DFT results

| formula | space group | system | functional | remark | result | observed |
|---|---|---|---|---|---|---|
| ZnTe | F-43m | - | r²SCAN | - | isotropic shear modulus 25.2 GPa; isotropic Young's modulus 64.7 GPa; isotropic Poisson's ratio 0.282; elastic constant C11 71.4 GPa; elastic constant C12 38.6 GPa; elastic constant C13 38.6 GPa | shear modulus = 23.4 GPa, Young's modulus = 61.1 GPa, Poisson's ratio = 0.3, C11 = 71.3 GPa (300 K), C12 = 40.8 GPa (zincblende, 298 K) |
| corundum-type Ta$_2$Mg$_4$O$_9$ | - | - | GGA-PBEsol | - | lattice constant a 5.161 Å; lattice constant c 14.015 Å | a = 5.165, c = 14.046 Å (diffraction) |
| fluorite-type LaH2 | Fm-3m | - | HSE06 | - | formation energy -0.73 eV/atom | formation enthalpy = -48.3 kcal/mol (298 K) |
| tetragonal AuCsI$_3$ perovskite | - | - | rVV10 | - | formation energy -0.72 eV/atom | - |
| Al$_2$Fe$_3$Si$_4$ | Cmcm | - | MS2 | - | spin moment of Fe 0.34 μB | - |
| V$_2$NaO$_4$ | C2/c | - | optB88-vdW | - | net magnetic moment 0.00 μB/atom | - |
| Nb3Au | Pm-3n | - | r2SCANh | - | lattice constant a 5.214 Å | a = 5.198 Å (diffraction) |
| gamma′-Fe$_4$N | Pm$\bar{3}$m | - | PBE0 | - | net magnetic moment 2.28 μB/atom | saturation moment per atom = 1.78 μB (cubic, low temperature) |
| orthorhombic KCN | Pmmn | - | r²SCAN | in the model cell's axes, which needn't be the real crystal's | elastic constant C11 27.7 GPa; elastic constant C12 3.8 GPa; elastic constant C13 20.2 GPa; elastic constant C33 40.0 GPa; elastic constant C44 2.9 GPa; elastic constant C66 4.6 GPa | - |
| Tl$_3$AsSe$_3$ | R3m | - | r2SCAN+rVV10, corrected for spin-orbit coupling | - | formation energy -0.32 eV/atom | - |
| CsOH | Cmc21 | - | r²SCAN | - | formation energy -1.41 eV/atom | CsOH (Cmcm): formation enthalpy = -406.7 kJ/mol (298 K) |
| BiCu3O2(SeO3)2Cl | Pmmn | on the r2SCAN structure | HSE06 | on the structure from r²SCAN | electronic permittivity 3.92 | - |
| tetragonal Cd$_3$P$_2$ | - | - | rVV10 | - | formation energy -0.05 eV/atom | formation enthalpy = -27.4 kcal/mol, or -0.238 eV/atom (298 K) |
| CaC$_2$ | I4/mmm | - | HSE06+D3 | - | lattice constant a 3.818 Å; lattice constant c 6.340 Å | a = 3.89, c = 6.38 Å |
| CsSCN | Pnma | - | PBE+D3 | - | lattice constant a 8.045 Å; lattice constant b 6.327 Å; lattice constant c 8.348 Å | a = 7.978, b = 6.332, c = 8.332 Å (diffraction, on the paper's own axes) |
| MnHoO$_3$ | P6$_3$cm | - | AM05 | 4f moments left out | spin moment of Mn 3.01 μB | ordered moment = 3.1 μB (for Mn, 2 K, neutron powder diffraction) |